{"formula": "GeSi3", "sg": "P3m1", "case": "-1% uniaxial strain along [0001]", "xc": "r²SCAN", "atomic volume [Å³ per atom]": 20.5}
{"formula": "hcp Mg", "sg": "P63/mmc", "xc": "GGA-PBEsol", "atomic volume [Å³ per atom]": 22.5, "measured": "volume = 23.79 Å³/atom (diffraction)"}
{"formula": "cubic niobium(IV) carbide", "case": "at 1.5 GPa", "xc": "PET-MAD-S 1.6 (machine-learned potential)", "atomic volume [Å³ per atom]": 11.3, "measured": "NbC (Fm-3m) at ambient pressure: volume = 11.16 Å³/atom (diffraction)"}
{"formula": "AlNbCP", "sg": "P3m1", "xc": "AM05", "atomic volume [Å³ per atom]": 15.8}
{"formula": "hexagonal indium(III) nitride", "xc": "GGA-PBE", "atomic volume [Å³ per atom]": 16.3, "measured": "volume = 15.39 Å³/atom (diffraction)"}
{"formula": "infinite-layer CaCuO₂", "case": "at 5 GPa", "xc": "PBE+D3", "atomic volume [Å³ per atom]": 11.2}
{"formula": "cubic aluminium antimonide", "xc": "revPBE+D3(BJ)", "atomic volume [Å³ per atom]": 28.4, "measured": "volume = 28.86 Å³/atom (diffraction)"}
{"formula": "CaHg₂", "sg": "P6/mmm", "xc": "LDA", "atomic volume [Å³ per atom]": 23.3}
{"formula": "BaPb₃F₈", "sg": "Pm-3m", "xc": "GGA-PBEsol", "atomic volume [Å³ per atom]": 17.6}
{"formula": "rutile stannic oxide", "sg": "P4₂/mnm", "case": "started as Pnnm", "xc": "rigid-ion Morse (force field)", "atomic volume [Å³ per atom]": 12.0, "measured": "volume = 11.92 Å³/atom (diffraction)"}
{"formula": "δ-HAlO₂", "sg": "Pmn2₁", "xc": "GGA-PBEsol", "atomic volume [Å³ per atom]": 7.0, "measured": "volume = 7.05 Å³/atom (diffraction)"}
{"formula": "MgO", "sg": "Fm-3m", "case": "at 4.5 GPa", "xc": "LAK", "atomic volume [Å³ per atom]": 9.0, "measured": "MgO (Fm-3m) at ambient pressure: volume = 9.34 Å³/atom (300 K, diffraction)"}
{"formula": "zinc-blende Si₀.₅Ge₀.₅", "sg": "F-43m", "case": "+1% biaxial strain in the (001) plane", "xc": "LDA", "atomic volume [Å³ per atom]": 20.8}
{"formula": "TiMo₃", "sg": "Cmmm", "xc": "PET-OMAD-S (machine-learned potential)", "atomic volume [Å³ per atom]": 15.3}
{"formula": "TaRuCN", "sg": "P3m1", "xc": "WC", "atomic volume [Å³ per atom]": 12.6}
{"formula": "barium fluorotitanate (BaTiF₆)", "sg": "R-3m", "xc": "GGA-PBEsol", "atomic volume [Å³ per atom]": 14.1}
{"formula": "wurtzite germanium carbide", "sg": "P6₃mc", "xc": "TPSS", "atomic volume [Å³ per atom]": 11.9}
{"formula": "NaCl-type yttrium monosulphide", "xc": "GGA-PBE", "atomic volume [Å³ per atom]": 21.1, "measured": "volume = 20.65 Å³/atom (diffraction)"}
{"formula": "In₂Ni", "sg": "I4/mcm", "xc": "GGA-PBEsol", "atomic volume [Å³ per atom]": 18.1}
{"formula": "β-W-type Nb₃In", "xc": "GGA-PBEsol", "atomic volume [Å³ per atom]": 18.2, "measured": "volume = 18.64 Å³/atom (diffraction)"}
{"formula": "InAl₂P₂As", "sg": "I-4m2", "xc": "GFN1-xTB (tight binding)", "atomic volume [Å³ per atom]": 22.9}
{"formula": "ordered Cd₀.₅Zn₀.₅Se", "sg": "P-4m2", "case": "-2% uniaxial strain along [001]", "xc": "GGA-PBEsol", "atomic volume [Å³ per atom]": 25.0}
{"formula": "bcc molybdenum", "case": "at 7.5 GPa", "xc": "GGA-PBE", "atomic volume [Å³ per atom]": 15.4, "measured": "Mo (Im-3m) at ambient pressure: volume = 15.57 Å³/atom (diffraction)"}
{"formula": "CrB-type niobium monoboride", "xc": "MACE-MPA-0 (machine-learned potential)", "atomic volume [Å³ per atom]": 11.5, "measured": "volume = 11.39 Å³/atom (diffraction)"}
{"formula": "AlB2-type yttrium diboride", "xc": "GGA-PBEsol", "atomic volume [Å³ per atom]": 11.8, "measured": "volume = 12.12 Å³/atom (diffraction)"}
{"formula": "ordered Ta₀.₅Nb₀.₅C", "sg": "P4/mmm", "xc": "GGA-PBE", "atomic volume [Å³ per atom]": 11.2}
{"formula": "wurtzite carborundum", "case": "+0.5% biaxial strain in the (10-10) plane", "xc": "GFN1-xTB (tight binding)", "atomic volume [Å³ per atom]": 11.4, "measured": "unstrained SiC (P63mc): volume = 10.34 Å³/atom (diffraction)"}
{"formula": "InBAs2", "sg": "R3m", "xc": "GGA-PBE", "atomic volume [Å³ per atom]": 21.3}
{"formula": "YTl", "sg": "R-3m", "xc": "optB88-vdW", "atomic volume [Å³ per atom]": 27.3, "measured": "YTl (Pm-3m): volume = 26.39 Å³/atom (diffraction)"}
{"formula": "half-Heusler LiCdAs", "xc": "GGA-PBEsol", "atomic volume [Å³ per atom]": 20.3}
{"formula": "anatase titania", "sg": "I4₁/amd", "xc": "GGA-PBE", "atomic volume [Å³ per atom]": 11.7, "measured": "volume = 11.37 Å³/atom (298 K, diffraction)"}
{"formula": "RhAgCu₂", "sg": "P3m1", "xc": "GGA-PBEsol", "atomic volume [Å³ per atom]": 13.4}